We ran TASK on N2ScY (C2/m, No. 12) and found that its calculated largest gap near E_F is 0.964 eV and its calculated E_LUMO − E_HOMO is 0.964 eV.
When Ag substituting for Cu in Cu2ZnSnS4 (I-42m) (1 in 10) is calculated with r2SCAN+rVV10, the calculated largest gap near E_F is 0.332 eV and the calculated E_LUMO − E_HOMO is 0.332 eV.
When Al2S3 (R-3) is calculated with HSE, the calculated largest gap near E_F is 3.230 eV and the calculated E_LUMO − E_HOMO is 3.230 eV. When Al2S3 (P61) is measured, the band gap is 4.1 eV.
When Au_Mg in Sr-åkermanite (MgO7Si2Sr2) (1 out of 4) is calculated with GW (G0W0 from r2SCAN) (remark: doubtful), the calculated largest gap near E_F is 2.857 eV. In the lab, undoped MgO7Si2Sr2 (P-421m) shows an optical gap of 7.29 eV (powder, 10 K, host exciton peak in synchrotron VUV excitation spectrum).
We ran HSE on Bi_Ta in wolframite-type GaO4Ta (P2/c, No. 13) (1 out of 8) and found that its calculated largest gap near E_F is 3.751 eV and its calculated E_LUMO − E_HOMO is 3.751 eV. Measurements on undoped GaO4Ta (P2/c) find a band gap of 4.61 eV (powder, diffuse reflectance).
We ran CAM-B3LYP on MgO2Zn (Pmm2, No. 25) and found that its calculated largest gap near E_F is 6.609 eV and its calculated E_LUMO − E_HOMO is 6.609 eV. In the lab, Mg0.5Zn0.5O (alloy) shows a band gap of 4.5 eV (film).
We ran HSE06+D3(BJ) on CuO3Si (Pmma, No. 51) (remark: not the ground state; doubtful) and found that its calculated largest gap near E_F is 3.804 eV. In the lab, CuO3Si (dehydrated dioptase, R-3) shows a band gap of 3.52 eV (powder, 300 K, UV-VIS reflectance).
When Sb_Te in Se3TeZn4 (Pmm2, No. 25) (1 out of 4) is calculated with rVV10 (remark: doubtful: the moment doesn't fit the electron count, so bands are partly filled on this k-mesh), the calculated largest gap near E_F is 0.539 eV and the calculated E_LUMO − E_HOMO is 0.000 eV.
When N_P (site 3 of 4) in Ga7InP8 (Amm2, No. 38) (1 out of 16) is calculated with CAM-B3LYP, the calculated largest gap near E_F is 3.851 eV and the calculated E_LUMO − E_HOMO is 3.851 eV.
We ran r2SCANh on 8H-SZn (P63mc, No. 186) and found that its calculated largest gap near E_F is 3.396 eV and its calculated E_LUMO − E_HOMO is 3.396 eV. Experiment gives it a band gap of 3.83 eV (8H).
When V_N⁰ (next to 4 Ga) in Al3Ga2N5 (I-4m2, No. 119) (50-atom supercell) is calculated with HSE, the calculated largest gap near E_F is 2.156 eV, the calculated E_LUMO − E_HOMO is 1.111 eV, the net spin magnetisation per cell is 1 μB and the maximum site-projected spin moment is 0.040 μB. Measurements on Al3Ga2N5 (alloy, P63mc) find a band gap of 5.0 eV (film, 10 K, band-edge photoluminescence peak).
When high-pressure delta-O5V2 is calculated with LC-ωPBE, the calculated largest gap near E_F is 8.248 eV and the calculated E_LUMO − E_HOMO is 8.248 eV. In the lab, O5V2 (Pmmn) shows an optical gap of 2.31 eV (powder, diffuse reflectance).
We ran GW (G0W0 from r2SCAN) on Hg substituting for Cd in Cu2CdGeSSe3 (P1) (1 in 5) and found that its calculated largest gap near E_F is 0.333 eV and its calculated E_LUMO − E_HOMO is 0.333 eV.
When V_O⁰ (site 3 of 4) in Mg3O7Zn4 (Imm2, No. 44) (28-atom supercell) is calculated with HSE, the calculated largest gap near E_F is 2.476 eV and the calculated E_LUMO − E_HOMO is 2.476 eV.
We ran DFT-LDA on InGa6AlP8 (P1) and found that its calculated largest gap near E_F is 0.553 eV and its calculated E_LUMO − E_HOMO is 0.553 eV.
When a neutral As vacancy (site 4 of 5) in InAl7PAs7 (Cm) (32-atom cell) is calculated with DD-RSH-CAM, the calculated largest gap near E_F is 0.368 eV and the calculated E_LUMO − E_HOMO is 0.000 eV.
When pyrite-type SnO2 (Pa-3) is calculated with LMBJ, the calculated largest gap near E_F is 2.847 eV and the calculated E_LUMO − E_HOMO is 2.847 eV. In experiments on SnO2 (tetragonal, P42/mnm), the band gap is 3.54 eV (300 K).
When V_Te⁰ (site 1 of 7) in Mo3STe7W (Cm, No. 8) (24-atom supercell) is calculated with HSE, the calculated largest gap near E_F is 0.551 eV and the calculated E_LUMO − E_HOMO is 0.551 eV.
We ran HSE on Sb_Po in La2PoS2 (P-3m1, No. 164) (1 out of 6) (remark: doubtful: a hybrid seldom loses a moment, so this one has probably kept a false state from its start) and found that its calculated largest gap near E_F is 1.893 eV, its calculated E_LUMO − E_HOMO is 0.000 eV, its net spin magnetisation per cell is 0.000 μB and its maximum site-projected spin moment is 0.000 μB.
We ran DFT-LDA on Cd_As (site 2 of 2) in orpiment (As2S3) (1 out of 16) and found that its calculated largest gap near E_F is 1.101 eV and its calculated E_LUMO − E_HOMO is 0.051 eV. As measured, undoped As2S3 (monoclinic, P21/c) has a band gap of 2.5 eV.
When P_Se (next to 6 Bi) in Bi5SbSe2Te7 (P1, No. 1) (1 out of 4) is calculated with HSE06+D3(BJ), the calculated largest gap near E_F is 0.327 eV and the calculated E_LUMO − E_HOMO is 0.000 eV.
We ran HSE on B_Al (site 2 of 4) in Al4As8GaIn3 (Pm, No. 6) (25% B-doped) and found that its calculated largest gap near E_F is 1.077 eV and its calculated E_LUMO − E_HOMO is 1.077 eV.
We ran HSE on Sn substituting for Ti in geikielite (MgTiO3) (R-3) (1 in 8) and found that its calculated largest gap near E_F is 5.352 eV and its calculated E_LUMO − E_HOMO is 5.352 eV. Measurements on undoped MgTiO3 (R-3) find a band gap of 3.7 eV (298 K).
We ran DFT-LDA on In_Cd (site 1 of 3) in Cd5S3Se2 (C2, No. 5) (1 out of 15) and found that its calculated largest gap near E_F is 0.501 eV and its calculated E_LUMO − E_HOMO is 0.000 eV.